Computed values

## cubic In4Sb3N (space group No. 215)
rev-vdW-DF2 results
ΔEf: 0.12 eV/atom

## rhombohedral InGaO3 (space group No. 148), neutral In vacancy, calculated in a cell of 40 atoms
DFT (r2SCAN) results
calculated largest gap near EF: 1.772 eV
calculated occupied-unoccupied gap: 0.342 eV
measured: undoped InGaO3 (β-Ga2O3 type, C2/m): band gap 3.3 eV (approximate)

## hexagonal NdMn6SiGe5 (space group No. 187)
DFT-PBE results
volume per atom: 14.5 A^3/atom

## Mg3ZnO4 (space group Pm-3m), N substituting for O (next to 6 Mg), 1 in 16
MACE-MPA-0 (machine-learned potential) results
substitutional energy: 5.13 eV

## hexagonal Al2B2N2AsP (space group No. 187), Te atom occupying a P lattice site, 1 in every 4 substituted
optB88-vdW results
remark: doubtful: it includes the strain energy of another functional's geometry
substitutional energy: 3.20 eV

## WSeS (space group P3m1)
GFN1-xTB (tight binding) results
calculated largest gap near EF: 1.448 eV
calculated occupied-unoccupied gap: 1.448 eV
measured: WSeS (R3m): optical gap 1.84 eV (film, 1 layer, photoluminescence band centre)

## ceria (CeO2) (space group No. 225)
PBE+D3(BJ) results
volume per atom: 13.5 A^3/atom
measured: volume 13.18 Å³/atom (298 K, diffraction)

## W2SiGe3 (space group Amm2), (010) surface, 9.4 Å film
DFT-PBE results
density of states within about 0.2 eV of the Fermi energy: 0.576 states/eV per atom

## hexagonal TaN(10-10) surface (space group No. 194), slab thickness = 7.5 Å
DFT-PBEsol results
density of states within about 0.2 eV of the Fermi energy: 0.465 states/eV per atom

## theta-Al2O3(110) surface, slab thickness = 8.6 Å
HSE06@PBE results
valence band maximum below the vacuum level: 7.82 eV

## monoclinic Ti2CoCu(010) surface (space group No. 11), slab thickness = 7.5 Å
DFT (r2SCAN) results
work function φ: 3.66 eV

## monoclinic HfO2(001) surface (space group No. 14), slab thickness = 10.3 Å
DFT-PBEsol results
specific surface energy: 1.73 J m⁻²

## tetragonal AlNbO4 (space group No. 119), neutral O self-interstitial, calculated in a cell of 30 atoms
HSE03 results
calculated largest gap near EF: 2.761 eV
calculated occupied-unoccupied gap: 2.761 eV

## zinc-blende GeC (space group F-43m), P substituting for C, 6.25% P
DFT (r2SCAN) results
lattice constant a: 4.624 angstrom
avg. dopant–NN distance (4 neighbors): 2.267 angstrom
volume change per atom: 3.535 %

## hexagonal Ta2NbN3 (space group No. 174), Ti atom occupying a Nb lattice site, 16.7% Ti-doped
DFT-PBEsol results
density of states within about 0.4 eV of the Fermi energy: 0.098 states/eV per atom

## monoclinic TiTaSi4(010) surface (space group No. 11), slab thickness = 5.4 Å
rSCAN results
density of states within about 0.2 eV of the Fermi energy: 0.465 states/eV per atom

## ilmenite (TiFeO3), (10-11)-oriented surface, slab thickness = 8.3 Å
DFT-PBEsol results
work function φ: 4.46 eV

## rhombohedral ordered Rb0.5K0.5H(11-20) surface (space group No. 166), slab thickness = 8.3 Å
PBE+D3(BJ) results
valence band maximum below the vacuum level: 3.33 eV

## SbBN2 (space group R3m), (11-20) surface, 4.3 Å film
DFT-PBEsol results
remark: doubtful: the cells may differ in a second way, such as a distortion that only some of them made, so their differences needn't come from the stated change
E_vac − E_CBM: 3.64 eV

## Au (space group Fm-3m)
DFT (LDA) results
calculated E_gap: 0.00 eV
measured: band gap 0 eV (a metal, no gap)

## monoclinic AlPb5S2Se2Te2 (space group No. 8), large pair separation
DFT (r2SCAN) results
remark: doubtful
pairwise interaction energy ΔE_int (positive = repulsive): 0.226 eV

## orthorhombic NbW3O8 (space group No. 21)
DFT (LDA) results
density of states within about 0.4 eV of the Fermi energy: 0.254 states/eV per atom
mixing energy relative to NbO2 and WO2 in the I41/amd structure: -13.34 meV per atom

## rhombohedral SrCu4As2 (space group No. 166), Se atom occupying an As lattice site, 1 in every 8 substituted
DFT-PBE results
substitutional energy: -0.04 eV

## monoclinic Ta2NbAl9(100) surface (space group No. 12), slab thickness = 6.8 Å
DFT-PBE results
calculated E_gap: 0.00 eV

## tetragonal ThGeO4(001) surface (space group No. 88), slab thickness = 11.5 Å
hybrid DFT (HSE06) results
calculated minimum direct energy gap: 5.596 eV

## trigonal InSc5N5Sb (space group No. 156), Mg atom occupying a Sc lattice site (site 5 of 5), 1 in every 15 substituted
r²SCAN+SOC results
remark: doubtful: it includes the strain energy of another functional's geometry
substitutional energy: 2.56 eV

## Zr3GeSi2N8 (space group Pm)
MS2 results
remark: doubtful
mh* (harmonic average over directions): 1.550 m_e

## Mg2Hg2TeSe3 (space group R3m), P substituting for Se (site 2 of 3), 1 in 12
MACE-MPA-0 (machine-learned potential) results
substitutional energy: 1.15 eV

## Nb2InC MAX phase, neutral antisite C on the In sublattice, 32-atom supercell, elemental reference states
DFT-PBE results
formation energy E_f: 3.07 eV

## Ge2Bi2S5 (space group Cm)
DFT (r2SCAN) results
lattice constant a: 12.50 angstrom
b-axis length: 5.555 angstrom
lattice parameter c: 8.727 angstrom
ρ_calc: 5.251 g/cm^3
average nearest-neighbor distance ⟨dNN⟩: 2.510 angstrom
cell angle beta (conventional cell): 131.0 deg

## tetragonal ordered W0.5Mo0.5Ge0.5Si1.5 (space group No. 99)
DFT-PBEsol results
density of states within about 0.2 eV of the Fermi energy: 0.103 states/eV per atom

## CsCl-type FeAl(110) surface, slab thickness = 8.1 Å
EAM (force field) results
specific surface energy: 1.18 J m⁻²